Simulation summary

crystal & space group & system & experiment & functional & remark & result \\
\hline
ordered Mg$_{0.5}$Zn$_{0.5}$O & P3m1 & - & - & PBE & - & bulk modulus 121 GPa \\
ordered Zr$_{0.25}$Ti$_{0.75}$O$_{2}$ & P2 & +1.6% strain applied along the [001] axis & - & SCAN & - & calculated electronic band gap 3.12 eV \\
Cs$_{4}$BiTaCl$_{12}$ & R-3m & under biaxial strain of +0.5% in the (0001) plane & - & PET-MAD-S 1.6+D3(BJ) (machine-learned potential) & - & strain energy per atom 0.108 meV atom⁻¹; average in-plane normal stress (+ tensile, − compressive) 0.108 GPa \\
Ga4Te2SeS & P3m1 & -2.4% uniaxial strain along [11-20] & - & PBE+D3(BJ) & doubtful: the gap is so narrow that the bands may be crossed or inverted & calculated electronic band gap 0.03 eV \\
Sc$_{3}$InS$_{3}$Se$_{3}$ & R3m & - & - & PET-OMAD-S+D3(BJ) (machine-learned potential) & without LO-TO splitting & highest optical phonon frequency at Γ 347 cm^-1 \\
Fe2Pt3Ni3 & P-4m2 & - & - & r2SCAN & doubtful: it includes the strain energy of another functional's geometry & ΔH$_{f}$ -0.25 eV per atom \\
AsBrMg2 & R3m & at 2 GPa & - & PBE & - & min. optical phonon freq. at Γ (imag. as negative) 47.00 cm^-1 \\
BP & P63/mmc & - & BP (F-43m): volume = 11.68 Å³/atom (diffraction) & PBE+D3(BJ) & - & mean atomic volume 15.3 Å^3/atom \\
W2MoGe2Si4 & Cm & - & - & MACE-MPA-0 (machine-learned potential) & - & mean atomic volume 14.1 Å^3/atom \\
CuO & - & sheet, on the lattice of SnO & - & PBEsol & - & work function 4.69 eV \\
Sr$_{2}$SiCO$_{6}$ & R32 & under biaxial strain of +3% in the (0001) plane & - & HSE06@PBE & - & calculated electronic band gap 4.97 eV \\
NiTi & P4/mmm & - & NiTi (P21/m): volume = 13.68 Å³/atom (diffraction) & r2SCAN & - & mean atomic volume 13.2 Å^3/atom \\